Computed values

## Ni₃PdRu₂GeSi₂ in Ama2, orthorhombic, at 1.5 GPa
r²SCAN results
volume: 12 Å³ per atom

## SnCo₂Ti in P4/mmm, tetragonal, +0.5% biaxial strain in the (001) plane
HSE06 results
remark: doubtful
net magnetization: 0.5 μB per atom
lab value: unstrained SnCo2Ti (Fm-3m): saturation moment per atom = 0.48 μB

## TiZr₄InN₄ in Cm, monoclinic
PBEsol results
average DOS within approximately ±0.2 eV of the Fermi level: 0.445 states/eV per atom

## ZnAs₂ in Pa3̄, cubic
HSEsol results
theoretical electronic band gap: 0.0 eV
lab value: ZnAs2 (P21/c): band gap = 0.92 eV

## wolframite-type NbGaO₄
PBEsol results
static k value: 26

## Zr₂HfBa₃P₆ in C2/m, monoclinic
PBEsol results
Debye temperature from elastic constants: 325.8 K

## Sn₄AgAu in P4/mmm, tetragonal
r²SCAN results
volume: 25 Å³ per atom

## CdSr₂O₂I₂ in C2/m, monoclinic
MACE-MPA-0 (machine-learned potential) results
remark: without LO-TO splitting
maximum zone-center phonon frequency (no LO-TO splitting): 478 cm^-1

## C6HF5O in Cc, -1% uniaxial strain along [100]
rVV10 results
strain energy Es: 0.054 meV per atom
uniaxial tensile stress (negative in compression): -0.135 GPa

## In₄AuPdSr₂ in Amm2, orthorhombic
MACE-MPA-0 (machine-learned potential) results
remark: without LO-TO splitting
maximum zone-center phonon frequency (no LO-TO splitting): 126 cm^-1

## C10H18Br2N4S2Sn in P-1, -1.2% uniaxial strain along [010]
HISS results
remark: doubtful: the cell's symmetry or starting geometry may have kept it from a lower structure
theoretical electronic band gap: 4.9 eV

## TiNb2AlC2 in P63/mmc
r²SCAN results
average DOS within approximately ±0.4 eV of the Fermi level: 0.289 states/eV per atom

## anti-ThCr2Si2-type BiGd₂O₂, +1% biaxial strain in the (001) plane
HSE06 results
theoretical electronic band gap: 0.0 eV

## In₃Pd₂ in P3̄m1, trigonal, -1.2% biaxial strain in the (0001) plane
CHGNet 0.3.0 (machine-learned potential) results
strain energy Es: 0.747 meV per atom
average in-plane stress (σxx + σyy)/2 (tensile > 0): -0.513 GPa

## AlGa₂NSb₂ in P3m1, trigonal
TPSS results
remark: doubtful: it includes the strain energy of another functional's geometry
heat of formation: 0.2 eV atom⁻¹

## Sn₆Ag₂AuPd in P2, monoclinic
LDA results
average DOS within approximately ±0.2 eV of the Fermi level: 0.398 states/eV per atom

## Cr5Ir in P4/mmm, at 8 GPa
LDA results
remark: doubtful
net magnetization: 0.0 μB per atom

## ordered NiGe₀.₅Si₀.₅ in P4/nmm, tetragonal, +1.5% biaxial strain in the (001) plane
PBEsol results
unit cell dimension c: 9.440 Å
ρ: 7.356 g/cm3
mean NN distance: 2.305 Å
distance from germanium to the closest atom in its first coordination shell: 2.369 Å
longest Ge–X distance (X = first-shell neighbor): 2.786 Å
εzz (z normal to the (001) plane): -1.000 %

## MoSnS₄, freestanding sheet, +3.2% biaxial strain in its plane
PBEsol results
conduction band minimum below the vacuum level: 5.9 eV

## Ga₂Ag₂Y in I4/mmm, tetragonal
PBEsol results
volume: 19 Å³ per atom

## PdZrHfS₆ in P1, triclinic, +2% biaxial strain in the (010) plane
WC results
remark: doubtful
electron effective mass: 0.41 mₑ

## BiIrSe in P2₁3, cubic, -0.8% uniaxial strain along [111]
r²SCAN results
harmonic average of the effective mass of holes over crystal directions: 0.353 mₑ
strain energy Es: 0.721 meV per atom
uniaxial tensile stress (negative in compression): -1.349 GPa

## PbZrSr₂O₆ in C2/m, monoclinic
MACE-MPA-0+D3(BJ) (machine-learned potential) results
volume: 15 Å³ per atom

## VFeGaC in P63mc
MACE-MPA-0 (machine-learned potential) results
volume: 11 Å³ per atom